crystal & space group & case & theory & volume per atom [Å³/atom] & experiment \\
\hline
Ca3MgCdAl & I4/mmm & - & DFT (LDA) & 25.7 & - \\
LaSbAs2O8 & I-4 & - & DFT (LDA) & 12.4 & - \\
scheelite-type BaWO4 & I41/a & at 3 GPa & WC & 15.9 & - \\
CaTl2SiSe4 & I-42m & - & DFT-r2SCAN & 28.3 & - \\
CaRuCdH6 & Cm & - & rev-vdW-DF2 & 9.5 & - \\
TiNb3S8 & R3m & - & HSE06+D3(BJ) & 18.2 & - \\
chalcopyrite CuTlTe2 & - & - & PET-MAD-S 1.6 (machine-learned potential) & 31.4 & - \\
Ta2VMoC4 & R3m & - & DFT-PBEsol & 10.2 & - \\
ordered Ga0.25Al0.75Sb0.5As0.5 & Pmm2 & - & MN15 & 25.5 & - \\
ordered Zr0.5Ti0.5O2 & C2 & +1.5% biaxial strain in the (001) plane & DFT-r2SCAN & 13.1 & - \\
ordered Ni2Sn0.5Si0.5O4 & F-43m & - & DFT-HSE06 & 10.2 & - \\
Hf2GaZn3 & R-3m & - & optB88-vdW & 16.7 & - \\
NaCaLuH6 & P-6 & - & Hartree-Fock & 12.1 & - \\
ScZr2MgN & P4/mmm & +0.8% biaxial strain in the (001) plane & HISS & 18.3 & - \\
1T-PdSe2 & P-3m1 & - & rVV10 & 21.0 & PdSe2 (Pbca): volume = 21.20 Å³/atom (diffraction) \\
CaAu2Si & R-3m & - & BEEF-vdW & 22.0 & - \\